formula & symmetry & system & functional & volume per atom [Å^3/atom] & experiment \\
\hline
CoNi3Cu4 & I4/mmm & at 15 GPa & SevenNet-0 (machine-learned potential) & 10.6 & - \\
MgS & P3m1, trigonal & - & r2SCAN meta-GGA & 22.7 & MgS (Fm-3m): volume = 17.61 Å³/atom (diffraction) \\
TiAu4 & I4/m & -1% biaxial strain in the (001) plane & HSEsol & 16.3 & - \\
TiMoSi$_6$C$_8$ & R3m, rhombohedral & pressurized to 15 GPa & r2SCAN meta-GGA & 10.3 & - \\
PtAl$_4$Ga & P4/mmm, tetragonal & - & r2SCAN+SOC & 17.6 & - \\
H$_4$Hg$_2$As$_2$BrCl & Pmm2, orthorhombic & - & rev-vdW-DF2 & 21.4 & - \\
NaPuCO5 & P63/mmc & +2.4% biaxial strain in the (11-20) plane & r2SCAN meta-GGA & 13.2 & - \\
K$_3$AsS$_4$ & I$\bar{4}$3m, cubic & - & r2SCAN+D3(BJ)-ATM & 27.3 & - \\